DFT results

MgCoGaO4 in P4122, temperature: 300; Boltzmann equation in PET-MAD, on a structure that the potential relaxed and DFT didn't; ratio of coherences' conductivity κ_C to total lattice thermal conductivity at 300 K (Boltzmann equation, machine-learned force field) 1.81 %; proportion of heat-carrying phonon scattering due to 4-phonon interactions at 300 K (Peierls-Boltzmann equation, machine-learning force field) 2.0 %; phonon mean free path at 50% cumulative lattice thermal conductivity at 300 K (BTE, machine-learning potential) 181.0 nm; κ_ph(300 K) along a from Boltzmann transport with a machine-learned force field 24.76 W m⁻¹ K⁻¹; BTE-calculated LTC along the b axis at 300 K using a machine-learning force field (MLFF) 24.76 W m⁻¹ K⁻¹; κ_ph ∥ c (300 K, BTE, ML potential) 30.36 W m⁻¹ K⁻¹
Ga2AlN3 in #186, temperature: 300; Boltzmann equation in PET-MAD, on a structure that the potential relaxed and DFT didn't; ratio of coherences' conductivity κ_C to total lattice thermal conductivity at 300 K (Boltzmann equation, machine-learned force field) 0.06 %; proportion of heat-carrying phonon scattering due to 4-phonon interactions at 300 K (Peierls-Boltzmann equation, machine-learning force field) 3.1 %; phonon mean free path at 50% cumulative lattice thermal conductivity at 300 K (BTE, machine-learning potential) 395.7 nm; κ_ph(300 K) along a from Boltzmann transport with a machine-learned force field 167.01 W m⁻¹ K⁻¹; BTE-calculated LTC along the b axis at 300 K using a machine-learning force field (MLFF) 167.01 W m⁻¹ K⁻¹; κ_ph ∥ c (300 K, BTE, ML potential) 105.33 W m⁻¹ K⁻¹
ZnAlRhO4 in #74, temperature: 300; Boltzmann equation in PET-MAD, on a structure that the potential relaxed and DFT didn't; ratio of coherences' conductivity κ_C to total lattice thermal conductivity at 300 K (Boltzmann equation, machine-learned force field) 0.96 %; proportion of heat-carrying phonon scattering due to 4-phonon interactions at 300 K (Peierls-Boltzmann equation, machine-learning force field) 5.0 %; phonon mean free path at 50% cumulative lattice thermal conductivity at 300 K (BTE, machine-learning potential) 161.7 nm; κ_ph(300 K) along a from Boltzmann transport with a machine-learned force field 31.94 W m⁻¹ K⁻¹; BTE-calculated LTC along the b axis at 300 K using a machine-learning force field (MLFF) 36.54 W m⁻¹ K⁻¹; κ_ph ∥ c (300 K, BTE, ML potential) 35.93 W m⁻¹ K⁻¹
CrTaO4 in #12, temperature: 300; Boltzmann equation in PET-OMat, on a structure that the potential relaxed and DFT didn't; ratio of coherences' conductivity κ_C to total lattice thermal conductivity at 300 K (Boltzmann equation, machine-learned force field) 1.00 %; proportion of heat-carrying phonon scattering due to 4-phonon interactions at 300 K (Peierls-Boltzmann equation, machine-learning force field) 3.0 %; phonon mean free path at 50% cumulative lattice thermal conductivity at 300 K (BTE, machine-learning potential) 94.3 nm; κ_ph(300 K) along a from Boltzmann transport with a machine-learned force field 15.82 W m⁻¹ K⁻¹; BTE-calculated LTC along the b axis at 300 K using a machine-learning force field (MLFF) 28.22 W m⁻¹ K⁻¹; κ_ph ∥ c (300 K, BTE, ML potential) 16.21 W m⁻¹ K⁻¹
Mg4VO5 in #139, temperature: 300; Boltzmann equation in PET-OMat, on a structure that the potential relaxed and DFT didn't; ratio of coherences' conductivity κ_C to total lattice thermal conductivity at 300 K (Boltzmann equation, machine-learned force field) 2.78 %; proportion of heat-carrying phonon scattering due to 4-phonon interactions at 300 K (Peierls-Boltzmann equation, machine-learning force field) 9.5 %; phonon mean free path at 50% cumulative lattice thermal conductivity at 300 K (BTE, machine-learning potential) 28.5 nm; κ_ph(300 K) along a from Boltzmann transport with a machine-learned force field 24.73 W m⁻¹ K⁻¹; BTE-calculated LTC along the b axis at 300 K using a machine-learning force field (MLFF) 24.73 W m⁻¹ K⁻¹; κ_ph ∥ c (300 K, BTE, ML potential) 16.69 W m⁻¹ K⁻¹
CuTa2O6 in #14, temperature: 300; Boltzmann equation in PET-OMat, on a structure that the potential relaxed and DFT didn't; ratio of coherences' conductivity κ_C to total lattice thermal conductivity at 300 K (Boltzmann equation, machine-learned force field) 16.04 %; proportion of heat-carrying phonon scattering due to 4-phonon interactions at 300 K (Peierls-Boltzmann equation, machine-learning force field) 10.6 %; phonon mean free path at 50% cumulative lattice thermal conductivity at 300 K (BTE, machine-learning potential) 12.5 nm; κ_ph(300 K) along a from Boltzmann transport with a machine-learned force field 3.48 W m⁻¹ K⁻¹; BTE-calculated LTC along the b axis at 300 K using a machine-learning force field (MLFF) 3.70 W m⁻¹ K⁻¹; κ_ph ∥ c (300 K, BTE, ML potential) 3.12 W m⁻¹ K⁻¹
In12Sb10S3 in #146, temperature: 300; Boltzmann equation in PET-MAD, on a structure that the potential relaxed and DFT didn't; ratio of coherences' conductivity κ_C to total lattice thermal conductivity at 300 K (Boltzmann equation, machine-learned force field) 2.85 %; proportion of heat-carrying phonon scattering due to 4-phonon interactions at 300 K (Peierls-Boltzmann equation, machine-learning force field) 14.6 %; phonon mean free path at 50% cumulative lattice thermal conductivity at 300 K (BTE, machine-learning potential) 220.6 nm; κ_ph(300 K) along a from Boltzmann transport with a machine-learned force field 3.87 W m⁻¹ K⁻¹; BTE-calculated LTC along the b axis at 300 K using a machine-learning force field (MLFF) 3.87 W m⁻¹ K⁻¹; κ_ph ∥ c (300 K, BTE, ML potential) 3.90 W m⁻¹ K⁻¹
Mg2SeS in #156, temperature: 300; Boltzmann equation in PET-MAD, on a structure that the potential relaxed and DFT didn't; ratio of coherences' conductivity κ_C to total lattice thermal conductivity at 300 K (Boltzmann equation, machine-learned force field) 0.28 %; proportion of heat-carrying phonon scattering due to 4-phonon interactions at 300 K (Peierls-Boltzmann equation, machine-learning force field) 11.8 %; phonon mean free path at 50% cumulative lattice thermal conductivity at 300 K (BTE, machine-learning potential) 69.9 nm; κ_ph(300 K) along a from Boltzmann transport with a machine-learned force field 21.03 W m⁻¹ K⁻¹; BTE-calculated LTC along the b axis at 300 K using a machine-learning force field (MLFF) 21.03 W m⁻¹ K⁻¹; κ_ph ∥ c (300 K, BTE, ML potential) 14.89 W m⁻¹ K⁻¹
Ba7Ru2O12 in #150, temperature: 300; Boltzmann equation in PET-MAD, on a structure that the potential relaxed and DFT didn't; ratio of coherences' conductivity κ_C to total lattice thermal conductivity at 300 K (Boltzmann equation, machine-learned force field) 23.44 %; proportion of heat-carrying phonon scattering due to 4-phonon interactions at 300 K (Peierls-Boltzmann equation, machine-learning force field) 3.0 %; phonon mean free path at 50% cumulative lattice thermal conductivity at 300 K (BTE, machine-learning potential) 49.1 nm; κ_ph(300 K) along a from Boltzmann transport with a machine-learned force field 1.62 W m⁻¹ K⁻¹; BTE-calculated LTC along the b axis at 300 K using a machine-learning force field (MLFF) 1.62 W m⁻¹ K⁻¹; κ_ph ∥ c (300 K, BTE, ML potential) 1.44 W m⁻¹ K⁻¹
CuRhO2 in #166, temperature: 300; Boltzmann equation in PET-MAD, on a structure that the potential relaxed and DFT didn't; ratio of coherences' conductivity κ_C to total lattice thermal conductivity at 300 K (Boltzmann equation, machine-learned force field) 0.20 %; proportion of heat-carrying phonon scattering due to 4-phonon interactions at 300 K (Peierls-Boltzmann equation, machine-learning force field) 23.3 %; phonon mean free path at 50% cumulative lattice thermal conductivity at 300 K (BTE, machine-learning potential) 60.3 nm; κ_ph(300 K) along a from Boltzmann transport with a machine-learned force field 51.80 W m⁻¹ K⁻¹; BTE-calculated LTC along the b axis at 300 K using a machine-learning force field (MLFF) 51.80 W m⁻¹ K⁻¹; κ_ph ∥ c (300 K, BTE, ML potential) 54.04 W m⁻¹ K⁻¹
Ag3Ga3Te2O12 in #230, temperature: 300; Boltzmann equation in PET-MAD, on a structure that the potential relaxed and DFT didn't; ratio of coherences' conductivity κ_C to total lattice thermal conductivity at 300 K (Boltzmann equation, machine-learned force field) 22.00 %; proportion of heat-carrying phonon scattering due to 4-phonon interactions at 300 K (Peierls-Boltzmann equation, machine-learning force field) 5.0 %; phonon mean free path at 50% cumulative lattice thermal conductivity at 300 K (BTE, machine-learning potential) 56.3 nm; κ_ph(300 K) along a from Boltzmann transport with a machine-learned force field 2.60 W m⁻¹ K⁻¹; BTE-calculated LTC along the b axis at 300 K using a machine-learning force field (MLFF) 2.60 W m⁻¹ K⁻¹; κ_ph ∥ c (300 K, BTE, ML potential) 2.60 W m⁻¹ K⁻¹
Ga2Se3 in #169, temperature: 300; Boltzmann equation in PET-MAD, on a structure that the potential relaxed and DFT didn't; ratio of coherences' conductivity κ_C to total lattice thermal conductivity at 300 K (Boltzmann equation, machine-learned force field) 3.89 %; proportion of heat-carrying phonon scattering due to 4-phonon interactions at 300 K (Peierls-Boltzmann equation, machine-learning force field) 11.3 %; phonon mean free path at 50% cumulative lattice thermal conductivity at 300 K (BTE, machine-learning potential) 76.9 nm; κ_ph(300 K) along a from Boltzmann transport with a machine-learned force field 3.44 W m⁻¹ K⁻¹; BTE-calculated LTC along the b axis at 300 K using a machine-learning force field (MLFF) 3.44 W m⁻¹ K⁻¹; κ_ph ∥ c (300 K, BTE, ML potential) 3.86 W m⁻¹ K⁻¹; vs experiment: Ga2Se3 (defect zinc blende, F-43m): thermal conductivity 0.51 W/(m K) (lattice part); Ga2Se3 (sphalerite, F-43m): thermal conductivity 0.51 W/(m K) (300 K, lattice part)
Ca3Bi2O6 in #14, temperature: 300; Boltzmann equation in PET-MAD, on a structure that the potential relaxed and DFT didn't; ratio of coherences' conductivity κ_C to total lattice thermal conductivity at 300 K (Boltzmann equation, machine-learned force field) 34.77 %; proportion of heat-carrying phonon scattering due to 4-phonon interactions at 300 K (Peierls-Boltzmann equation, machine-learning force field) 6.3 %; phonon mean free path at 50% cumulative lattice thermal conductivity at 300 K (BTE, machine-learning potential) 14.4 nm; κ_ph(300 K) along a from Boltzmann transport with a machine-learned force field 1.52 W m⁻¹ K⁻¹; BTE-calculated LTC along the b axis at 300 K using a machine-learning force field (MLFF) 1.22 W m⁻¹ K⁻¹; κ_ph ∥ c (300 K, BTE, ML potential) 1.57 W m⁻¹ K⁻¹
Sr2Dy2CuAuTe3Se3 in P21/m, temperature: 300; Boltzmann equation in PET-OMat, on a structure that the potential relaxed and DFT didn't; ratio of coherences' conductivity κ_C to total lattice thermal conductivity at 300 K (Boltzmann equation, machine-learned force field) 43.00 %; proportion of heat-carrying phonon scattering due to 4-phonon interactions at 300 K (Peierls-Boltzmann equation, machine-learning force field) 14.0 %; phonon mean free path at 50% cumulative lattice thermal conductivity at 300 K (BTE, machine-learning potential) 2.6 nm; κ_ph(300 K) along a from Boltzmann transport with a machine-learned force field 0.36 W m⁻¹ K⁻¹; BTE-calculated LTC along the b axis at 300 K using a machine-learning force field (MLFF) 0.64 W m⁻¹ K⁻¹; κ_ph ∥ c (300 K, BTE, ML potential) 0.31 W m⁻¹ K⁻¹
KTlGa2Te3 in #12, temperature: 300; Boltzmann equation in PET-MAD, on a structure that the potential relaxed and DFT didn't; ratio of coherences' conductivity κ_C to total lattice thermal conductivity at 300 K (Boltzmann equation, machine-learned force field) 22.01 %; proportion of heat-carrying phonon scattering due to 4-phonon interactions at 300 K (Peierls-Boltzmann equation, machine-learning force field) 14.9 %; phonon mean free path at 50% cumulative lattice thermal conductivity at 300 K (BTE, machine-learning potential) 8.2 nm; κ_ph(300 K) along a from Boltzmann transport with a machine-learned force field 0.77 W m⁻¹ K⁻¹; BTE-calculated LTC along the b axis at 300 K using a machine-learning force field (MLFF) 0.49 W m⁻¹ K⁻¹; κ_ph ∥ c (300 K, BTE, ML potential) 0.75 W m⁻¹ K⁻¹
Mg3Sb2 in #12, temperature: 300; Boltzmann equation in PET-MAD, on a structure that the potential relaxed and DFT didn't; ratio of coherences' conductivity κ_C to total lattice thermal conductivity at 300 K (Boltzmann equation, machine-learned force field) 43.62 %; proportion of heat-carrying phonon scattering due to 4-phonon interactions at 300 K (Peierls-Boltzmann equation, machine-learning force field) 10.3 %; phonon mean free path at 50% cumulative lattice thermal conductivity at 300 K (BTE, machine-learning potential) 7.0 nm; κ_ph(300 K) along a from Boltzmann transport with a machine-learned force field 0.65 W m⁻¹ K⁻¹; BTE-calculated LTC along the b axis at 300 K using a machine-learning force field (MLFF) 0.63 W m⁻¹ K⁻¹; κ_ph ∥ c (300 K, BTE, ML potential) 0.55 W m⁻¹ K⁻¹; vs experiment: Mg3Sb2 (P-3m1): thermal conductivity 1.55 W/(m K) (single crystal, in the basal plane, steady state below 300 K), thermal conductivity 1.4 W/(m K) (300 K, lattice part, p-type, approximate)
SnAs2 in C2/m, temperature: 300; Boltzmann equation in PET-MAD, on a structure that the potential relaxed and DFT didn't; ratio of coherences' conductivity κ_C to total lattice thermal conductivity at 300 K (Boltzmann equation, machine-learned force field) 0.32 %; proportion of heat-carrying phonon scattering due to 4-phonon interactions at 300 K (Peierls-Boltzmann equation, machine-learning force field) 12.4 %; phonon mean free path at 50% cumulative lattice thermal conductivity at 300 K (BTE, machine-learning potential) 94.4 nm; κ_ph(300 K) along a from Boltzmann transport with a machine-learned force field 9.06 W m⁻¹ K⁻¹; BTE-calculated LTC along the b axis at 300 K using a machine-learning force field (MLFF) 25.34 W m⁻¹ K⁻¹; κ_ph ∥ c (300 K, BTE, ML potential) 4.69 W m⁻¹ K⁻¹
MgAl2WN4 in #194, temperature: 300; Boltzmann equation in PET-MAD, on a structure that the potential relaxed and DFT didn't; ratio of coherences' conductivity κ_C to total lattice thermal conductivity at 300 K (Boltzmann equation, machine-learned force field) 0.29 %; proportion of heat-carrying phonon scattering due to 4-phonon interactions at 300 K (Peierls-Boltzmann equation, machine-learning force field) 2.3 %; phonon mean free path at 50% cumulative lattice thermal conductivity at 300 K (BTE, machine-learning potential) 90.0 nm; κ_ph(300 K) along a from Boltzmann transport with a machine-learned force field 71.16 W m⁻¹ K⁻¹; BTE-calculated LTC along the b axis at 300 K using a machine-learning force field (MLFF) 71.16 W m⁻¹ K⁻¹; κ_ph ∥ c (300 K, BTE, ML potential) 24.57 W m⁻¹ K⁻¹
Ge13O in #51, temperature: 300; Boltzmann equation in PET-MAD, on a structure that the potential relaxed and DFT didn't; ratio of coherences' conductivity κ_C to total lattice thermal conductivity at 300 K (Boltzmann equation, machine-learned force field) 1.87 %; proportion of heat-carrying phonon scattering due to 4-phonon interactions at 300 K (Peierls-Boltzmann equation, machine-learning force field) 10.0 %; phonon mean free path at 50% cumulative lattice thermal conductivity at 300 K (BTE, machine-learning potential) 175.1 nm; κ_ph(300 K) along a from Boltzmann transport with a machine-learned force field 28.46 W m⁻¹ K⁻¹; BTE-calculated LTC along the b axis at 300 K using a machine-learning force field (MLFF) 16.54 W m⁻¹ K⁻¹; κ_ph ∥ c (300 K, BTE, ML potential) 19.61 W m⁻¹ K⁻¹
NaCoGeO4 in #59, temperature: 300; Boltzmann equation in PET-MAD, on a structure that the potential relaxed and DFT didn't; ratio of coherences' conductivity κ_C to total lattice thermal conductivity at 300 K (Boltzmann equation, machine-learned force field) 3.19 %; proportion of heat-carrying phonon scattering due to 4-phonon interactions at 300 K (Peierls-Boltzmann equation, machine-learning force field) 8.2 %; phonon mean free path at 50% cumulative lattice thermal conductivity at 300 K (BTE, machine-learning potential) 24.9 nm; κ_ph(300 K) along a from Boltzmann transport with a machine-learned force field 3.32 W m⁻¹ K⁻¹; BTE-calculated LTC along the b axis at 300 K using a machine-learning force field (MLFF) 16.48 W m⁻¹ K⁻¹; κ_ph ∥ c (300 K, BTE, ML potential) 17.92 W m⁻¹ K⁻¹
Pd2SnO6 in #162, temperature: 300; Boltzmann equation in PET-MAD, on a structure that the potential relaxed and DFT didn't; ratio of coherences' conductivity κ_C to total lattice thermal conductivity at 300 K (Boltzmann equation, machine-learned force field) 1.04 %; proportion of heat-carrying phonon scattering due to 4-phonon interactions at 300 K (Peierls-Boltzmann equation, machine-learning force field) 3.4 %; phonon mean free path at 50% cumulative lattice thermal conductivity at 300 K (BTE, machine-learning potential) 80.3 nm; κ_ph(300 K) along a from Boltzmann transport with a machine-learned force field 23.54 W m⁻¹ K⁻¹; BTE-calculated LTC along the b axis at 300 K using a machine-learning force field (MLFF) 23.54 W m⁻¹ K⁻¹; κ_ph ∥ c (300 K, BTE, ML potential) 19.77 W m⁻¹ K⁻¹
PbCdSiS4 in #43, temperature: 300; Boltzmann equation in PET-MAD, on a structure that the potential relaxed and DFT didn't; ratio of coherences' conductivity κ_C to total lattice thermal conductivity at 300 K (Boltzmann equation, machine-learned force field) 40.93 %; proportion of heat-carrying phonon scattering due to 4-phonon interactions at 300 K (Peierls-Boltzmann equation, machine-learning force field) 16.3 %; phonon mean free path at 50% cumulative lattice thermal conductivity at 300 K (BTE, machine-learning potential) 36.9 nm; κ_ph(300 K) along a from Boltzmann transport with a machine-learned force field 0.43 W m⁻¹ K⁻¹; BTE-calculated LTC along the b axis at 300 K using a machine-learning force field (MLFF) 0.42 W m⁻¹ K⁻¹; κ_ph ∥ c (300 K, BTE, ML potential) 0.46 W m⁻¹ K⁻¹
RbKTiMoN4 in #29, temperature: 300; Boltzmann equation in PET-MAD, on a structure that the potential relaxed and DFT didn't; ratio of coherences' conductivity κ_C to total lattice thermal conductivity at 300 K (Boltzmann equation, machine-learned force field) 58.80 %; proportion of heat-carrying phonon scattering due to 4-phonon interactions at 300 K (Peierls-Boltzmann equation, machine-learning force field) 22.4 %; phonon mean free path at 50% cumulative lattice thermal conductivity at 300 K (BTE, machine-learning potential) 2.2 nm; κ_ph(300 K) along a from Boltzmann transport with a machine-learned force field 1.31 W m⁻¹ K⁻¹; BTE-calculated LTC along the b axis at 300 K using a machine-learning force field (MLFF) 1.30 W m⁻¹ K⁻¹; κ_ph ∥ c (300 K, BTE, ML potential) 1.38 W m⁻¹ K⁻¹
AgAlSe2 in #14, temperature: 300; Boltzmann equation in PET-MAD, on a structure that the potential relaxed and DFT didn't; ratio of coherences' conductivity κ_C to total lattice thermal conductivity at 300 K (Boltzmann equation, machine-learned force field) 42.82 %; proportion of heat-carrying phonon scattering due to 4-phonon interactions at 300 K (Peierls-Boltzmann equation, machine-learning force field) 21.0 %; phonon mean free path at 50% cumulative lattice thermal conductivity at 300 K (BTE, machine-learning potential) 5.6 nm; κ_ph(300 K) along a from Boltzmann transport with a machine-learned force field 0.47 W m⁻¹ K⁻¹; BTE-calculated LTC along the b axis at 300 K using a machine-learning force field (MLFF) 0.39 W m⁻¹ K⁻¹; κ_ph ∥ c (300 K, BTE, ML potential) 0.39 W m⁻¹ K⁻¹
Al2GeTe in #115, temperature: 300; Boltzmann equation in PET-MAD, on a structure that the potential relaxed and DFT didn't; ratio of coherences' conductivity κ_C to total lattice thermal conductivity at 300 K (Boltzmann equation, machine-learned force field) 0.10 %; proportion of heat-carrying phonon scattering due to 4-phonon interactions at 300 K (Peierls-Boltzmann equation, machine-learning force field) 9.9 %; phonon mean free path at 50% cumulative lattice thermal conductivity at 300 K (BTE, machine-learning potential) 347.1 nm; κ_ph(300 K) along a from Boltzmann transport with a machine-learned force field 31.50 W m⁻¹ K⁻¹; BTE-calculated LTC along the b axis at 300 K using a machine-learning force field (MLFF) 31.50 W m⁻¹ K⁻¹; κ_ph ∥ c (300 K, BTE, ML potential) 30.64 W m⁻¹ K⁻¹
MoFe2Si5 in #118, temperature: 300; Boltzmann equation in PET-MAD, on a structure that the potential relaxed and DFT didn't; ratio of coherences' conductivity κ_C to total lattice thermal conductivity at 300 K (Boltzmann equation, machine-learned force field) 33.34 %; proportion of heat-carrying phonon scattering due to 4-phonon interactions at 300 K (Peierls-Boltzmann equation, machine-learning force field) 10.8 %; phonon mean free path at 50% cumulative lattice thermal conductivity at 300 K (BTE, machine-learning potential) 10.0 nm; κ_ph(300 K) along a from Boltzmann transport with a machine-learned force field 2.12 W m⁻¹ K⁻¹; BTE-calculated LTC along the b axis at 300 K using a machine-learning force field (MLFF) 2.12 W m⁻¹ K⁻¹; κ_ph ∥ c (300 K, BTE, ML potential) 1.97 W m⁻¹ K⁻¹
NiAu2GeO4 in #10, temperature: 300; Boltzmann equation in PET-OMat, on a structure that the potential relaxed and DFT didn't; ratio of coherences' conductivity κ_C to total lattice thermal conductivity at 300 K (Boltzmann equation, machine-learned force field) 0.91 %; proportion of heat-carrying phonon scattering due to 4-phonon interactions at 300 K (Peierls-Boltzmann equation, machine-learning force field) 12.8 %; phonon mean free path at 50% cumulative lattice thermal conductivity at 300 K (BTE, machine-learning potential) 58.9 nm; κ_ph(300 K) along a from Boltzmann transport with a machine-learned force field 13.03 W m⁻¹ K⁻¹; BTE-calculated LTC along the b axis at 300 K using a machine-learning force field (MLFF) 14.38 W m⁻¹ K⁻¹; κ_ph ∥ c (300 K, BTE, ML potential) 20.96 W m⁻¹ K⁻¹
AgInSi2Sb4 in #121, temperature: 300; Boltzmann equation in PET-MAD, on a structure that the potential relaxed and DFT didn't; ratio of coherences' conductivity κ_C to total lattice thermal conductivity at 300 K (Boltzmann equation, machine-learned force field) 2.09 %; proportion of heat-carrying phonon scattering due to 4-phonon interactions at 300 K (Peierls-Boltzmann equation, machine-learning force field) 22.2 %; phonon mean free path at 50% cumulative lattice thermal conductivity at 300 K (BTE, machine-learning potential) 32.6 nm; κ_ph(300 K) along a from Boltzmann transport with a machine-learned force field 3.77 W m⁻¹ K⁻¹; BTE-calculated LTC along the b axis at 300 K using a machine-learning force field (MLFF) 3.77 W m⁻¹ K⁻¹; κ_ph ∥ c (300 K, BTE, ML potential) 2.83 W m⁻¹ K⁻¹
LiTaSe2 in P63/mmc, temperature: 300; Boltzmann equation in PET-MAD, on a structure that the potential relaxed and DFT didn't; ratio of coherences' conductivity κ_C to total lattice thermal conductivity at 300 K (Boltzmann equation, machine-learned force field) 5.14 %; proportion of heat-carrying phonon scattering due to 4-phonon interactions at 300 K (Peierls-Boltzmann equation, machine-learning force field) 12.7 %; phonon mean free path at 50% cumulative lattice thermal conductivity at 300 K (BTE, machine-learning potential) 15.7 nm; κ_ph(300 K) along a from Boltzmann transport with a machine-learned force field 4.67 W m⁻¹ K⁻¹; BTE-calculated LTC along the b axis at 300 K using a machine-learning force field (MLFF) 4.67 W m⁻¹ K⁻¹; κ_ph ∥ c (300 K, BTE, ML potential) 1.36 W m⁻¹ K⁻¹
K2TlAsTe3 in P213, temperature: 300; Boltzmann equation in PET-MAD, on a structure that the potential relaxed and DFT didn't; ratio of coherences' conductivity κ_C to total lattice thermal conductivity at 300 K (Boltzmann equation, machine-learned force field) 45.08 %; proportion of heat-carrying phonon scattering due to 4-phonon interactions at 300 K (Peierls-Boltzmann equation, machine-learning force field) 13.1 %; phonon mean free path at 50% cumulative lattice thermal conductivity at 300 K (BTE, machine-learning potential) 7.8 nm; κ_ph(300 K) along a from Boltzmann transport with a machine-learned force field 0.21 W m⁻¹ K⁻¹; BTE-calculated LTC along the b axis at 300 K using a machine-learning force field (MLFF) 0.21 W m⁻¹ K⁻¹; κ_ph ∥ c (300 K, BTE, ML potential) 0.21 W m⁻¹ K⁻¹
MgBe3Te4 in #215, temperature: 300; Boltzmann equation in PET-MAD, on a structure that the potential relaxed and DFT didn't; ratio of coherences' conductivity κ_C to total lattice thermal conductivity at 300 K (Boltzmann equation, machine-learned force field) 0.91 %; proportion of heat-carrying phonon scattering due to 4-phonon interactions at 300 K (Peierls-Boltzmann equation, machine-learning force field) 9.8 %; phonon mean free path at 50% cumulative lattice thermal conductivity at 300 K (BTE, machine-learning potential) 109.5 nm; κ_ph(300 K) along a from Boltzmann transport with a machine-learned force field 21.58 W m⁻¹ K⁻¹; BTE-calculated LTC along the b axis at 300 K using a machine-learning force field (MLFF) 21.58 W m⁻¹ K⁻¹; κ_ph ∥ c (300 K, BTE, ML potential) 21.58 W m⁻¹ K⁻¹
MgSnP2 in #115, temperature: 300; Boltzmann equation in PET-MAD, on a structure that the potential relaxed and DFT didn't; ratio of coherences' conductivity κ_C to total lattice thermal conductivity at 300 K (Boltzmann equation, machine-learned force field) 0.18 %; proportion of heat-carrying phonon scattering due to 4-phonon interactions at 300 K (Peierls-Boltzmann equation, machine-learning force field) 9.1 %; phonon mean free path at 50% cumulative lattice thermal conductivity at 300 K (BTE, machine-learning potential) 170.0 nm; κ_ph(300 K) along a from Boltzmann transport with a machine-learned force field 29.22 W m⁻¹ K⁻¹; BTE-calculated LTC along the b axis at 300 K using a machine-learning force field (MLFF) 29.22 W m⁻¹ K⁻¹; κ_ph ∥ c (300 K, BTE, ML potential) 18.95 W m⁻¹ K⁻¹